DFT results

With r2SCAN+rVV10, we obtain for NiCuBe2 (space group Fm-3m) an average volume per atom of 9.1 Å³/atom.

Calculations on CdTl2O2 (space group #164) with r2SCAN+rVV10 yield an average volume per atom of 18.4 Å³/atom.

Calculations on CaZnSi7P2 (space group R3m) with HSE06 hybrid DFT yield an average volume per atom of 20.3 Å³/atom.

With r2SCAN meta-GGA, we obtain for PtPd2LaB (space group #99) an average volume per atom of 16.8 Å³/atom.

Calculations on CdGe2Te2Br2 (space group P-3m1) with r2SCAN meta-GGA yield an average volume per atom of 30.5 Å³/atom.

With r2SCAN+rVV10, we obtain for Tl2SiTe3 (space group #2) an average volume per atom of 35.5 Å³/atom.

Calculations on CsK2Ag3P2 (space group R-3m) with r2SCAN+rVV10 yield an average volume per atom of 26.9 Å³/atom.

With HSE06+D3, we obtain for Li2SrGeTe4 (space group I-42m) an average volume per atom of 28.2 Å³/atom.

Calculations on AgBaP (space group #194) with r2SCAN+rVV10 yield an average volume per atom of 25.7 Å³/atom. As measured, AgBaP (P63/mmc) has a volume of 25.76 Å³/atom (diffraction).

Calculations on Zr2B2N (space group #166) with r2SCAN meta-GGA yield an average volume per atom of 11.0 Å³/atom.

Calculations on GaTlP2 (space group #122) with HSE06 hybrid DFT yield an average volume per atom of 23.5 Å³/atom.

Calculations on Au2Cu2SiSe4 (space group #23) with r2SCAN+D4 yield an average volume per atom of 22.1 Å³/atom.

Calculations on Si12C13P (space group #82) with r2SCAN meta-GGA yield an average volume per atom of 10.2 Å³/atom.

With HSEsol, we obtain for Al2GaN3 (space group #58) an average volume per atom of 10.7 Å³/atom.

With r2SCAN meta-GGA, we obtain for In9Cu2O2N6 (space group #119) an average volume per atom of 16.1 Å³/atom.

Calculations on WTi3O8 (space group #10) with r2SCAN+U yield an average volume per atom of 10.7 Å³/atom.

Calculations on Ti2PbSrO6 (space group #107) with r2SCAN+rVV10 yield an average volume per atom of 12.1 Å³/atom.

Calculations on LuHf7NiRh4Ir3Bi8 (space group R3m) with r2SCAN+rVV10 yield an average volume per atom of 21.5 Å³/atom.

Calculations on orthorhombic zinc tin nitride (space group #33) with r2SCAN meta-GGA yield an average volume per atom of 13.5 Å³/atom.

With r2SCAN+U, we obtain for TlCuO (space group I4/mmm) an average volume per atom of 18.8 Å³/atom.

With r2SCAN meta-GGA, we obtain for Au3Ag2Pd3 (space group #119) an average volume per atom of 16.4 Å³/atom.

With SCAN, we obtain for Zr3Nb3O3N7 (space group Cm) an average volume per atom of 13.5 Å³/atom.

Calculations on Ni2Ga2Al (space group P-3m1) with r2SCAN meta-GGA yield an average volume per atom of 13.5 Å³/atom.

Calculations on LiAsTe2 (space group C2/m) with r2SCAN+rVV10 yield an average volume per atom of 28.0 Å³/atom.

Calculations on SnIn2MgN4 (space group #31) with r2SCAN meta-GGA yield an average volume per atom of 14.8 Å³/atom.

Calculations on Hf3CN (space group #12) with r2SCAN meta-GGA yield an average volume per atom of 14.3 Å³/atom.

With r2SCAN meta-GGA, we obtain for CoMnSi4 (space group #142) an average volume per atom of 12.4 Å³/atom.

Calculations on CoYTe (space group #216) with r2SCAN meta-GGA yield an average volume per atom of 20.5 Å³/atom.

With r2SCAN+rVV10, we obtain for NaGe3N4 (space group #61) an average volume per atom of 12.5 Å³/atom.

With r2SCAN+U, we obtain for SnTi2Cu2O8 (space group #12) an average volume per atom of 11.6 Å³/atom.

With r2SCAN meta-GGA, we obtain for BeZnS2 (space group #31) an average volume per atom of 16.9 Å³/atom.

With r2SCAN meta-GGA, we obtain for barium disilicide (space group #141) an average volume per atom of 25.8 Å³/atom. Experiment gives BaSi2 (P-3m1) a volume of 25.20 Å³/atom (diffraction).